DFT results

[PBEsol+DMFT] N6Ru3Ta2V [P-6m2, No. 187], on the lattice of Ta2Nb3VN6: calculated energy band gap = 0.00 eV
[HSE06 hybrid DFT] CaIn2O4 (calcium indate) [P2_1/m, No. 11]: volume per atom = 14.2 A^3/atom
[r2SCAN meta-GGA] BiIn4Pd4Sb3 [P-43m, No. 215]: lowest zone-center optical phonon frequency (negative if imaginary) = 57.19 cm^-1
[r2SCAN+D3(BJ)-ATM+SOC] AuMoZr2 [Fm-3m, No. 225]: volume per atom = 18.9 A^3/atom
[HSE06 hybrid DFT] Hf5GeN8 [R-3m]: calculated energy band gap = 1.74 eV
[optB88-vdW] GeIr2La2Si [P4mm, No. 99]: volume per atom = 21.9 A^3/atom
[HSE06 hybrid DFT] GaIn2Rh2Ru [I4/mmm, No. 139]: bulk elastic modulus = 188 GPa
[PET-OMat-S (machine-learned potential)] Al3GaSb4 [P-4m2, No. 115]: lattice thermal conductivity at 300 K, averaged over x, y and z = 27.41 W m-1 K-1, basal-plane (⊥ c) lattice thermal conductivity at T = 300 K = 28.71 W m-1 K-1, κ_L,c(300 K) = 24.81 W m-1 K-1, κ_l,avg (300 K, no isotope scattering) = 27.81 W m-1 K-1
[DFT (PBEsol)] Ba4I5Sb [C2/m, No. 12]: formation energy per atom = -1.79 eV atom⁻¹
[r2SCAN+SOC] Pt2InGa [P4/mmm]: volume per atom = 16.2 A^3/atom
[r2SCAN meta-GGA] palmierite-type strontium orthovanadate: volume per atom = 14.1 A^3/atom [measured: volume 14.10 Å³/atom (diffraction)]
[PET-OMat-S+D3(BJ) (machine-learned potential)] LiRuSbTi [F-43m, No. 216]: lowest zone-center optical phonon frequency (negative if imaginary) = 205.9 cm^-1
[r2SCAN meta-GGA] C4Sn2TiV [P3m1, No. 156], on the lattice of HfTiSn2C4: density of states within about 0.2 eV of the Fermi energy = 0.380 states/eV per atom
[HSE06 hybrid DFT] AsCa4OSb [I4mm, No. 107]: lowest zone-center optical phonon frequency (negative if imaginary) = 89.84 cm^-1
[r2SCAN meta-GGA] AgBMgRh2 [P4/mmm, No. 123]: c-axis resistivity scaling figure of merit (ρ_0λ) = 38.27 10⁻¹⁶ Ω m²
[r2SCAN+D3(BJ)] 1T-TaSe2 [P-3m1]: a-axis length = 3.483 Å, lattice constant c = 6.296 Å, ρ_calc = 8.507 g/cc, mean nearest-neighbour distance = 2.590 Å, mean separation ⟨d⟩ between selenium and its 3 closest neighbors = 2.590 Å [measured: a = 3.477, c = 6.272 Å (1T), density 8.569 g/cm³ (1T)]
[PET-MAD-S 1.6 (machine-learned potential)] AlAsIn2P3Sb [Pm, No. 6]: formation energy per atom = -0.20 eV atom⁻¹
[DFT-LDA] Al2As4BIn [R3m, No. 160]: formation energy per atom = -0.10 eV atom⁻¹
[TM] full-Heusler MnRh2Sb [Fm-3m, No. 225]: formation energy per atom = -0.43 eV atom⁻¹
[DFT (PBEsol)] Pb2SeTe [R-3m, No. 166], -3% biaxial strain in the (0001) plane: lowest zone-center optical phonon frequency (negative if imaginary) = 40.13 cm^-1
[revPBE0] CdSeTeZn [Pmm2, No. 25]: calculated energy band gap = 2.17 eV
[DFT (PBEsol)] CaMg6Sc [P-6m2, No. 187]: stiffness matrix element C33 = 82.22 GPa, stiffness matrix element C44 = 20.71 GPa, Poisson's ratio ν_H in the Hill approximation = 0.297, polycrystalline longitudinal sound velocity = 5.547 km/s, S-wave velocity of the polycrystalline material = 2.981 km/s, Debye temperature (elastic) = 342.8 K
[DFT (PBEsol)] MgO2Zn [P-6m2, No. 187], +2% biaxial strain in the (10-10) plane: strain-induced change in total energy = 3.984 meV atom⁻¹, average in-plane stress (σ_xx + σ_yy)/2 (tensile > 0) = 3.141 GPa
[r2SCAN meta-GGA] Ba2Er2O5 [C2/m, No. 12], +0.75% biaxial strain in the (010) plane: highest spin moment of any atom = 2.927 Bohr magnetons